With PET-OMAD-S (machine-learned potential), we obtain for rock-salt yttrium monoarsenide [#225] a volume per atom of 23.8 Å³/atom. Measurements on YAs (Fm-3m) find a volume of 24.21 Å³/atom (diffraction).

Calculations on Ga3InNAs3 [Amm2] with DFT-HSE06 yield a volume per atom of 21.0 Å³/atom.

Calculations on ZnRhF6 [#148] (+1.6% biaxial strain in the (0001) plane) with DFT-PBEsol yield a volume per atom of 12.6 Å³/atom.

Calculations on CAS2 (CaAl2Si2O8) [#147] with rigid-ion Morse (force field) yield a volume per atom of 12.4 Å³/atom. Experiment gives CaAl2Si2O8 (P-1) a volume of 12.87 Å³/atom (diffraction).

Calculations on LaIr3Zn2 [#191] with DFT-PBEsol yield a volume per atom of 17.1 Å³/atom.

Calculations on Cs2NaInI4 [#10] (+1% biaxial strain in the (001) plane) with DFT (LDA) yield a volume per atom of 43.4 Å³/atom.

With r2SCAN+SOC, we obtain for Nb4Rh4Sn3Sb [#215] (+0.5% biaxial strain in the (111) plane) a volume per atom of 19.7 Å³/atom.

With PET-OMat-S (machine-learned potential), we obtain for AuAlSe2 [#15] a volume per atom of 22.9 Å³/atom.

With DFT-PBEsol, we obtain for Cu2CdTiS4 [#121] (-1% uniaxial strain along [100]) a volume per atom of 19.5 Å³/atom.

With rev-vdW-DF2, we obtain for TaSe2H [#8] a volume per atom of 17.1 Å³/atom.

Calculations on MoTiSiGe3 [#5] with PET-OMAD-S (machine-learned potential) yield a volume per atom of 14.7 Å³/atom.

With DFT-PBEsol, we obtain for Li4OCl2 [#139] a volume per atom of 13.0 Å³/atom.

With DFT-PBEsol, we obtain for CsRbKNaS2 [Pmm2] a volume per atom of 31.2 Å³/atom.

Calculations on Al3AsSb2 [I-4m2] (-1.2% biaxial strain in the (001) plane) with PET-OMAD-S+D3(BJ) (machine-learned potential) yield a volume per atom of 25.8 Å³/atom.

Calculations on LuCuO2 [#166] (+1% biaxial strain in the (10-10) plane) with MS0 yield a volume per atom of 14.8 Å³/atom.

With r2SCAN+rVV10, we obtain for Zr2Si [I4/mcm] a volume per atom of 19.3 Å³/atom. Experiment gives it a volume of 19.39 Å³/atom (diffraction).